First-principles data

Calculations on SnF3 (space group R-3) with DFT (r2SCAN) yield a calculated band gap Eg of 3.6 eV.

With DFT (r2SCAN), we obtain for a (105)-oriented CaRh2Ga2 surface (space group I4/mmm) a work function of 3.8 eV.

With r²SCAN+U, we obtain for Co3As2O6 (space group Pbam) a modulus of elasticity in shear of 17 GPa and a Young's modulus of 46 GPa.

With HSEsol, we obtain for SrNiO2 (space group R-3) a volume of 15 Å³ per atom. Experimentally, SrNiO2 (Cmcm) has a volume of 14.34 Å³/atom (diffraction).

With DFT (r2SCAN), we obtain for TaNi5Pb2 (space group I4/mmm) a calculated band gap Eg of 0.0 eV.

Calculations on Na6Li16Au7 (space group Fm-3m) (elements: metals) with DFT (r2SCAN) yield a minimum site-exchange energy of two unlike atoms of 0.38 eV.

With DFT (r2SCAN), we obtain for BaCaSn2 (space group Pmn21) a formation enthalpy of -0.8 eV/atom.

With r²SCAN+rVV10, we obtain for Sr (space group Fm-3m) a volumetric mass density of 2.59 g/cc, an E_coh of 1.94 eV/atom and a N(EF) of 0.689 per eV per atom. When Sr (Fm-3m) is measured, the density is 2.6 g/cm³ (α (fcc)) and the cohesive energy is 163.6 kJ/mol (standard enthalpy of atomisation).

Calculations on the (011) surface of Al16Ti7MoO40 (space group Pmm2) with DFT (r2SCAN) yield a surface energy per unit area of 1.0 J m⁻².

Calculations on Ta5N6 (space group P6322) with DFT (r2SCAN) yield a volume of 11 Å³ per atom. As measured, Ta5N6 (P63/mcm) has a volume of 10.92 Å³/atom (diffraction).

Calculations on Mn7Pt24Bi (space group Pm-3m) with DFT (r2SCAN) yield a volume of 15 Å³ per atom.

Calculations on Mg17Sb4Te11 (space group Imm2) with hybrid DFT (HSE06) yield a calculated minimum direct energy gap of 2.54 eV and a calculated fundamental gap including spin–orbit effects of 2.33 eV.

With DFT (r2SCAN), we obtain for KCuO2 (space group Cmcm) a formation enthalpy of -1.2 eV/atom.

With r²SCAN+rVV10, we obtain for Cu2InTe2 (space group I4/mmm) a volumetric mass density of 7.07 g/cc, an E_hull (compound itself excluded from the hull) of 151 meV atom⁻¹, an E_coh of 3.30 eV/atom and a N(EF) of 0.36 per eV per atom.

With the study of doping limits (r²SCAN+rVV10, against HSE06's band edges), we obtain for LiCd2Al5Te10 (space group P1) an n-type doping limit below the CBM of 1.04 eV, a Fermi-level limit for hole doping, measured upward from the top of the valence band of 0.83 eV and a lesser of the p-type doping limit above EV and the n-type doping limit below EC of 0.83 eV.

With DFT (r2SCAN), we obtain for a (101)-oriented Ce2Ni4Al3 surface (space group Cmce) (spin-restricted) a surface energy per unit area of 1.4 J m⁻².